- Sr2ScNbO6 (R-3): DFT (r2SCAN) V/N 13 Å3/atom
- ordered Zn0.25Cd0.75S (Pm-3m, #221): hybrid DFT (HSE06) V/N 19 Å3/atom
- intermetallic NbWAl (Fmm2, #42): DFT (r2SCAN) V/N 16 Å3/atom
- LaN (lanthanum nitride) (P6_3/mmc, #194): DFT (LDA) V/N 21 Å3/atom; vs measured: LaN (Fm-3m): volume = 18.62 Å³/atom (diffraction)
- NaAcSbH (P-6m2, #187), -1% uniaxial strain along [0001]: hybrid DFT (HSE06) V/N 23 Å3/atom
- Mg2ScWSO5 (P1, #1): hybrid DFT (HSE06) V/N 12 Å3/atom
- BeZnSeTe (Pmm2): PET-MAD-S 1.6 (machine-learned potential) V/N 23 Å3/atom
- SiGe (P-3m1): Tersoff (force field) V/N 21 Å3/atom